At the PET-OMat-S+D3(BJ) (machine-learned potential) level, Al3PAs2 (I-4m2) (+0.8% biaxial strain in the (110) plane) shows a V/N of 22 A^3/atom.
According to r²SCAN-L, chalcopyrite magnesium germanium phosphide has a V/N of 22 A^3/atom.
At the r2SCAN level, BaAgAuF6 (C2) shows a V/N of 17 A^3/atom.
According to BLYP, TiRhCu (C2/c) ((010) in-plane biaxial strain of +3%) has a V/N of 15 A^3/atom.
According to r2SCAN, La2ZnSi (Fm-3m) has a V/N of 26 A^3/atom.
According to LDA, In2Al5P3Sb4 (R3m) has a V/N of 26 A^3/atom.
According to PET-MAD-S 1.6 (machine-learned potential), HfPt2Au (I4/mmm) ((001) in-plane biaxial strain of +0.5%) has a V/N of 17 A^3/atom.
According to PBEsol, LiLu2RuO6 (P2_1/c) has a V/N of 11 A^3/atom.
According to PBEsol, YCuZn (C2/m) has a V/N of 18 A^3/atom.
According to vdW-DF2, Y2GaAlC (P4/mmm) has a V/N of 20 A^3/atom.
According to PBEsol, AlB4N5 (I-4) (at 8 GPa) has a V/N of 7 A^3/atom.
Experimentally, unstrained HfO2 (P21/c) has a volume of 11.53 Å³/atom (diffraction). According to r2SCAN, t-hafnium oxide (-1% uniaxial strain parallel to [110]) has a V/N of 11 A^3/atom.
According to HSE06, Pt6GaSb (Fm-3m) has a V/N of 16 A^3/atom.
In experiments on unstrained ZrN (Fm-3m), the volume is 11.99 Å³/atom (diffraction). At the r²SCAN-L level, ZrN (P-62m) (+2.4% biaxial strain in the (0001) plane) shows a V/N of 14 A^3/atom.
According to PBEsol, Sc2CdO4 (R3m) has a V/N of 13 A^3/atom.
As measured, unstrained CuAlO2 (P63/mmc) has a volume of 9.99 Å³/atom (diffraction). According to r2SCAN, 2H-copper aluminum oxide ((11-20) in-plane biaxial strain of -1.2%) has a V/N of 10 A^3/atom.
At the r2SCAN level, W4Nb3 (R-3m) shows a V/N of 17 A^3/atom.
At the optB88-vdW level, Sr2CaSbBr2Cl (P4/mmm) shows a V/N of 35 A^3/atom.
At the HSE06 level, V5Ge (Cmmm) (external pressure of 15 GPa) shows a V/N of 12 A^3/atom.
According to HSE06, TiRh2Al3 (P4/mmm) ((001) in-plane biaxial strain of +1.5%) has a V/N of 14 A^3/atom.
According to GFN1-xTB (tight binding), ordered Sn0.25Si0.75 (C2/m) has a V/N of 24 A^3/atom.
At the PET-MAD-S 1.6 (machine-learned potential) level, Sr2Ag4AlPbGe2 (C2) shows a V/N of 23 A^3/atom.
Experiment gives unstrained Ti2N (P42/mnm) a volume of 12.37 Å³/atom (diffraction). At the PBEsol level, ε-dititanium nitride ((110) in-plane biaxial strain of -3%) shows a V/N of 11 A^3/atom.
According to EAM (force field), Pd5Ag2Cu (I4/mmm) has a V/N of 15 A^3/atom.
At the r2SCAN level, Rb2Na2ThO4 (C2/m) shows a V/N of 20 A^3/atom.
In experiments on unstrained WO2 (P21/c), the volume is 11.09 Å³/atom (diffraction). At the PBEsol level, rutile tungsten dioxide (P4_2/mnm) ((100) in-plane biaxial strain of +1%) shows a V/N of 11 A^3/atom.
At the optPBE-vdW level, Ag2ZnPbS4 (I-42m) (external pressure of 3 GPa) shows a V/N of 23 A^3/atom.
According to r2SCAN, chalcopyrite BeSiAs2 has a V/N of 19 A^3/atom.
At the PBEsol level, NaTi2BiO6 (R3) shows a V/N of 12 A^3/atom.
Experimentally, unstrained Au (Fm-3m) has a volume of 16.88 Å³/atom (293 K, diffraction). At the r²SCAN+rVV10 level, face-centered cubic gold ((111) in-plane biaxial strain of -1.5%) shows a V/N of 17 A^3/atom.
At the r2SCAN level, AlVO4 (aluminum vanadate) (P2/c) shows a V/N of 9 A^3/atom.
At the PET-MAD-S 1.6 (machine-learned potential) level, ScTi2N3 (P-3m1) shows a V/N of 10 A^3/atom.